Computed values

Calculations on hexagonal silicon dioxide (space group No. 182) (+1.5% biaxial strain in (11-20), no Poisson relaxation) with r2SCAN yield a strain energy Es of 4.372 meV atom⁻¹ and a direction-averaged in-plane stress σip (positive for tension) of 2.884 GPa.
With MACE-MPA-0+D3(BJ) (machine-learned potential), we obtain for monoclinic Hf2TiVO8 (space group No. 8) (+3.6% equibiaxial strain in (001)) a mean atomic volume of 14.0 Å³/atom.
With LDA, we obtain for orthorhombic divanadium pentasulfide (space group No. 65) a calculated energy band gap of 0.00 eV.
With PBE+U, we obtain for orthorhombic EuPdAl4 (space group No. 51) a mean atomic volume of 19.6 Å³/atom.
Calculations on monoclinic Sr2SeSO2 (space group No. 9) (+2% equibiaxial strain in (001)) with PBEsol (remark: doubtful) yield a hole eff. mass (directional harmonic avg.) of 1.687 m0.
Calculations on a sheet of HfZrSnSe6 (+3% biaxial strain in its plane) with PBEsol yield a strain energy Es of 16.58 meV atom⁻¹ and an average in-plane stress (tensile positive) of 2.058 N/m.
With PBEsol, we obtain for magnesia a Voigt–Reuss–Hill shear modulus of 127.5 GPa, a Young's modulus (Voigt–Reuss–Hill average) of 302.8 GPa, a Hill-averaged Poisson ratio of 0.187, a polycrystalline longitudinal elastic wave velocity vl of 9.608 km s⁻¹, an isotropic aggregate VS of 5.962 km s⁻¹ and a ΘD (elastic) of 929.7 K. Experimentally, MgO (Fm-3m) has a shear modulus of 130.2 GPa (periclase (rocksalt), 298 K, adiabatic), a Young's modulus of 310 GPa (at room temperature, on a single crystal), a Poisson's ratio of 0.18 (295 K, Voigt-Reuss-Hill average of measured elastic constants), a longitudinal speed of sound of 9.68 km/s (periclase), a transverse speed of sound of 6.051 km/s (rock salt, 298 K, Hill average of single-crystal elastic constants, ultrasonic pulse) and a Debye temperature of 946 K (periclase, single crystal).
With LDA, we obtain for trigonal LaNdO3 (space group No. 156) a largest local spin magnetic moment μ_spin of 2.803 μ_B.